Calculated properties

FeCo6Ga3 (P2_1/m) ([100] axis strained by +3%, remaining dimensions unchanged) was studied in r²SCAN, where its calculated band gap equals 0.00 eV.
Within r²SCAN+SOC, La3NbO7 (Pnma) (-1.2% biaxial strain in the (100) plane) is found to have a reciprocal of the direction-averaged inverse hole effective mass of 2.360 m_e.
NbPt4S6Se4 (P3m1) (uniaxially strained by +0.8% along [11-20]) was studied in GFN1-xTB (tight binding), where its calculated band gap equals 0.00 eV.
Ag4In3 (I4/mmm) (at 20 GPa) was studied in MACE-MPA-0 (machine-learned potential), where its V/N equals 17.2 Å³ per atom.
La3Rh4Ge4 (Immm) (-1.5% (001) biaxial strain) was studied in PET-OMAD-S (machine-learned potential), where its E_strained − E_unstrained equals 3.321 meV atom⁻¹ and its average of the two in-plane principal stresses (tension taken as positive) equals -1.961 GPa.
Cs4HfO4 (C2/m) was studied in TPSS, where its calculated band gap equals 0.82 eV.
Within r²SCAN+SOC, NbMoB2 (Amm2) (constrained to the CrMoB2 lattice) is found to have a D(E) averaged from about 0.2 eV below to about 0.2 eV above E_F of 0.319 states/eV per atom.
SiTe (Cmc21) (started as Cmc21) was studied in rev-vdW-DF2, where its V/N equals 28.2 Å³ per atom.
Sr2HfPtO6 (C2/m) (at 10 GPa) was studied in SevenNet-0 (machine-learned potential), where its V/N equals 12.6 Å³ per atom.
Within r²SCAN, Zn2CdBe4STe6 (Cm) is found to have a formation energy from the elements of -0.54 eV/atom.
Within DSH, C2N2S (Cmce) is found to have a calculated band gap of 7.59 eV.
PdZn4 (Immm) (constrained to the PdCu4 lattice) was studied in r²SCAN, where its bulk modulus K equals 225 GPa.
Within HSE, LaIrAg (Imma) is found to have a D(E) averaged from about 0.2 eV below to about 0.2 eV above E_F of 0.310 states/eV per atom.
BaMg4GeSi2 (P4/mmm) was studied in SevenNet-0 (machine-learned potential), where its second-order elastic constant C44 equals 21.56 GPa, its Poisson's ratio (Hill) equals 0.312, its aggregate compressional wave velocity V_P equals 4.856 km s⁻¹, its polycrystalline shear wave velocity equals 2.536 km s⁻¹ and its elastic Debye temperature θ_D equals 295.3 K.
Rh2Pt3 (R-3m) was studied in TM, where its formation energy from the elements equals -0.01 eV/atom.
Within r²SCAN+D3(BJ)-ATM, C24H20Si (P-421c) (-1% biaxial strain in the (110) plane) is found to have a V/N of 9.5 Å³ per atom. In experiments on unstrained C24H20Si (P-421c), the volume is 10.29 Å³/atom (293 K, diffraction).
NiNb2Se6 (C2/m) was studied in optPBE-vdW, where its D(E) averaged from about 0.2 eV below to about 0.2 eV above E_F equals 0.243 states/eV per atom.
Ca2HfTiO6 (I4/m) (at 1.5 GPa) was studied in PBE0, where its calculated band gap equals 5.37 eV.
Within r²SCAN, CaV4O10 (Pmm2) (no spin) is found to have a V/N of 12.6 Å³ per atom.
Within OFR2, WSn4S8Se2 (P3m1) is found to have a D(E) averaged from about 0.4 eV below to about 0.4 eV above E_F of 0.161 states/eV per atom.
WRu5Al4 (P4/mmm) (at 5 GPa) was studied in MS-PBEl, where its D(E) averaged from about 0.2 eV below to about 0.2 eV above E_F equals 0.706 states/eV per atom.
Ti6Co5Ni (Immm) was studied in EAM (force field), where its minimum optical phonon frequency ω_min at the Γ point (imaginary modes negative) equals 25.85 cm⁻¹.
Within PET-OMat-S (machine-learned potential), Ni5Ge (C2/m) (+2% (100) biaxial strain) is found to have a V/N of 11.4 Å³ per atom.
MnCo2InN (P4/mmm) was studied in MACE-MPA-0 (machine-learned potential), where its V/N equals 11.7 Å³ per atom.
B27-TiB (+1.2% (010) biaxial strain) was studied in CHGNet 0.3.0 (machine-learned potential), where its V/N equals 10.8 Å³ per atom. When unstrained TiB (Pnma) is measured, the volume is 10.67 Å³/atom (diffraction).
ZnS (P63mc) (+1.2% uniaxial strain along [11-20]) was studied in HSE, where its calculated band gap equals 3.35 eV. Measurements on unstrained ZnS (F-43m) find a band gap of 3.72 eV (single crystal, 300 K).
Rb4CuAu3O8 (Cm) (at 1 GPa) was studied in HSE, where its largest Rb–ligand distance in the first coordination shell equals 3.074 Å and its volume change equals -4.335 %.
Within HSE, CaZn2Ga (R-3m) (constrained to the CaCu2Ga lattice) is found to have a D(E) averaged from about 0.2 eV below to about 0.2 eV above E_F of 0.349 states/eV per atom, a Fermi velocity averaged over the Fermi surface of 8.018 10⁵ m/s, a Hill shear modulus of 27.04 GPa, a Young's modulus E in the Hill approximation of 70.86 GPa, a second-order elastic constant C11 of 144.1 GPa and a second-order elastic constant C12 of 44.79 GPa.
Within LDA, NbNi4Al (F-43m) is found to have a V/N of 11.8 Å³ per atom.
Within HSE, Ag3PSe4 (Pmn2_1) (+3% (001) biaxial strain) (remark: doubtful: this method may have relaxed the cell to another structure than the given one) is found to have a calculated minimum vertical band gap of 1.339 eV, an E_strained − E_unstrained of 9.393 meV atom⁻¹ and an average of the two in-plane principal stresses (tension taken as positive) of 1.931 GPa.
Fe2CoPt2Ni3 (Pmmm) was studied in AM05, where its D(E) averaged from about 0.2 eV below to about 0.2 eV above E_F equals 0.715 states/eV per atom, its spin polarisation in the vicinity of the Fermi level equals -45.40 % and its highest spin moment of any atom equals 2.947 μB.
MgZn3Hg2Te6 (C2) (+1.6% biaxial strain in the (001) plane) was studied in HSE, where its calculated minimum vertical band gap equals 1.349 eV, its E_strained − E_unstrained equals 2.453 meV atom⁻¹ and its average of the two in-plane principal stresses (tension taken as positive) equals 0.794 GPa.